Calculated properties

When tetragonal Ti₂TaMoNi₂ in No. 99 is calculated with BLYP, the formation enthalpy is -0.28 eV per atom.
When rhombohedral CsInI₃ in No. 148 is calculated with r2SCAN (remark: without LO-TO splitting), the maximum zone-center phonon frequency (no LO-TO splitting) is 111 cm^-1.
We ran PET-OMat-S (machine-learned potential) on monoclinic Mn₆S₃SeTe₂ in No. 8 and found that its lowest optical phonon frequency at Γ (imaginary shown as negative) is 30.65 cm^-1.
We ran revTPSS on an isolated sheet of AgSb₂BiSe₆ and found that its hole conductivity effective mass (directional harmonic mean) is 0.265 m_e.
We ran PBEsol on trigonal ordered Na₀.₅Li₀.₅NbTe₂ in No. 164 and found that its bulk modulus is 53 GPa.
When monoclinic C₁₀H₈N₆ in No. 14 (under +1.12% shear between [100] and [010]) is calculated with r2SCAN+D4 (remark: doubtful), the hole conductivity effective mass (directional harmonic mean) is 3.332 m_e.
We ran PBEsol on Sc2Ni2O7 in Fd-3m and found that its hole conductivity effective mass (directional harmonic mean) is 1.551 m_e.
We ran PET-OMat-S+D3(BJ) (machine-learned potential) on chalcopyrite silver aluminum sulfide (+2% biaxial strain parallel to (100)) and found that its volume is 21.0 Å³ per atom. When unstrained AgAlS2 (I-42d) is measured, the volume is 20.80 Å³/atom (diffraction).
We ran BEEF-vdW on hexagonal U₂Co₃Si in No. 194 and found that its magnetic moment per atom is 0.26 Bohr magnetons per atom.
We ran PBEsol on trigonal NbMo₅ in No. 164 and found that its bulk modulus is 265 GPa.
We ran HSE06 on CsHgGaF6 in P312 (+1.5% shear strain between [11-20] and [1-100]) and found that its avg. NN distance r_NN is 2.078 Å, its shortest Cs–X distance (X in the first shell) is 3.008 Å and its distance from cesium to the furthest atom in its first coordination sphere is 3.035 Å.
We ran TASK on tetragonal cesium lead bromide and found that its threshold energy for strong absorption (10 per micrometer) is 4.029 eV, its R at 589 nm is 9.450 %, its n(589 nm) is 1.888, its extinction coefficient κ (λ = 589 nm) is 0.000, its n(193 nm) is 1.217 and its extinction coefficient κ (λ = 193 nm) is 0.857.
When tetragonal CoNi₅Cu₄ in No. 123 is calculated with SOGGA (remark: doubtful), the spin polarisation near the Fermi level is -33.12 %.
When tetragonal Sr₂Ca₂AsBiO in No. 107 (-1.5% biaxial strain parallel to (110)) is calculated with PBEsol (remark: doubtful), the hole conductivity effective mass (directional harmonic mean) is 0.260 m_e.
We ran PBEsol on Sr2Zr3O8 in C2/m (remark: without LO-TO splitting) and found that its maximum zone-center phonon frequency (no LO-TO splitting) is 637 cm^-1.
We ran PBEsol on monoclinic MgCd₂Sc₆Pb₃ in No. 12 and found that its volume is 22.1 Å³ per atom.
We ran HSE06 on orthorhombic LiSb₃O₄Cl₂ in No. 38 and found that its calculated E_g^dir is 3.489 eV, its G_Hill is 26.57 GPa, its modulus of elasticity (Hill average) is 67.71 GPa, its Voigt-Reuss-Hill Poisson ratio ν_VRH is 0.274, its aggregate compressional wave velocity V_P is 4.093 km/s and its S-wave velocity of the polycrystalline material is 2.283 km/s.
We ran HSE06 on trigonal CV₂ in No. 164 (-1.2% [0001] uniaxial strain) and found that its volume is 10.4 Å³ per atom. In experiments on unstrained CV2 (Pbcn), the volume is 10.99 Å³/atom (diffraction).
We ran PBEsol+D3 on monoclinic Rb₂PbSn₂Se₄ in No. 12 and found that its calculated band gap is 0.61 eV.
We ran PBEsol on cubic ScTiMn₄ in No. 216 (ferromagnetic alignment) and found that its a-axis length is 6.746 Å, its density is 6.762 g/cc and its avg. NN distance r_NN is 2.518 Å.
We ran PBEsol on an isolated sheet of chromium(III) oxychloride (CrOCl) (uniaxially strained in-plane by +1%, normal to a shortest lattice vector) and found that its magnetic moment per atom is 1.00 Bohr magnetons per atom.
When Fe2Mn2Pd3 in R3m is calculated with PBEsol (remark: not the ground state), the magnetic moment per atom is 1.94 Bohr magnetons per atom.
When tetragonal Cu₄Ni in No. 139 is calculated with PET-OMat-S (machine-learned potential), the formation enthalpy is 0.01 eV per atom.
We ran MS-B86bl on hexagonal antimony trioxide (Sb₂O₃) in No. 186 (at 8 GPa) and found that its calculated band gap is 0.76 eV. In experiments on Sb2O3 (senarmontite, Fd-3m) at ambient pressure, the band gap is 4.2 eV.